crystal	symmetry	system	method	remark	conduction-band effective mass [m_e]	lab value
Cl5 I1 Na6	Cmmm, no. 65	+1.5% biaxial strain in (001), no Poisson relaxation	DFT (PBE)	-	0.37	-
I₂O₅ (iodic anhydride)	P2₁/c, no. 14	(010) plane strained biaxially by -1.5%	DFT (r2SCAN)	-	0.81	-
cuprite (red copper oxide)	-	+1% axial strain in the [110] direction	DFT-LDA	-	0.96	unstrained Cu2O (cuprite, Pn-3m): electron mass = 0.98 m_e (cyclotron resonance)
Ga1 In1 N3 Sc1	Imm2, no. 44	-	DFT (PBEsol)	-	0.16	-
SnGe2SiO8	Imm2	at 12 GPa	mBJ	-	0.35	-
Al2 Ga1 In3 N6	Cm, no. 8	(001) plane strained biaxially by +2.4%	DFT (PBEsol)	-	0.12	-
Bi₂WO₆ (bismuth tungsten oxide)	Cmce, no. 64	-	rev-vdW-DF2	doubtful	0.34	-
CsSrBr₃ (cesium strontium bromide)	P1, no. 1	2 GPa	DFT-LDA	-	0.32	-
Ga1 In2 N4 Y1	Pm, no. 6	-	DFT (PBEsol)	-	0.12	-
C2 Pt1 Rb2	P-3m1, no. 164	-	TPSS	-	0.30	-
O8 Si3 Ti1	C2/m, no. 12	-	DFT (r2SCAN)	doubtful	2.57	-
Al4Se3S	P3m1	-	r2SCAN+D3(BJ)	-	0.49	-
Ba1 Hf2 O6 Sr1	P4/mmm, no. 123	-	mBJ	-	0.55	-
BaSi6N8	Imm2	+3.6% shear strain between [001] and [010]	DFT (r2SCAN)	-	1.10	-
Al3 B1 N4	P-43m, no. 215	-	DFT (PBE)	-	0.47	-
TiBr2	-	sheet, on the lattice of ZrBr2	DFT-LDA	doubtful: the gap is so narrow that the bands may be inverted	1.02	-
Mg3Hg3Se5S	Cm	+1.5% biaxial strain in the (001) plane	DFT (PBE)	doubtful: the gap is so narrow that the bands may be inverted	0.04	-
Hf1 O8 Si1 Ti2	Pmmm, no. 47	-	mBJ	-	1.03	-
BaSrTi₂O₆ (BST 50/50)	P4/mmm, no. 123	-	DFT (PBE)	-	0.59	-
Lu1 O7 Y1 Zr2	Imma, no. 74	-	DFT (PBEsol)	-	0.61	-
NaSbF₆ (sodium antimony hexafluoride)	Fm-3m, no. 225	+1.6% axial strain in the [110] direction	DFT (r2SCAN)	-	0.95	-
Cu2 In1 O4 Sc1	P2/m, no. 10	-	PBE+U	-	0.58	-
tetragonal trizinc diphosphide	-	(001) plane strained biaxially by +0.8%	DFT (PBE)	doubtful: the gap is so narrow that the bands may be inverted	0.15	-
Ga1 N3 Sc1 Y1	P3m1, no. 156	-	DFT (r2SCAN)	-	0.42	-